Computed values

| crystal | symmetry | theory | largest share of its atoms other than O and H that dissolve or leave as gas from pH 5 to 9 and from 0.6 to 1 V [%] | volume of the solids with oxygen that it turns into where it is least stable from pH 5 to 9 and from 0.6 to 1 V, over its own | largest driving force to decompose in water from pH 5 to 9 and from 0.6 to 1 V [eV per atom] | log10 of its highest solubility in mol/kg from pH 5 to 9 and from 0.6 to 1 V |
|---|---|---|---|---|---|---|
| Pb2(SO4)F2 | C2/c | a Pourbaix diagram (r²SCAN+rVV10, with tabulated energies of ions and oxides) | 100 | 0.0 | 0.07 | -2.1 |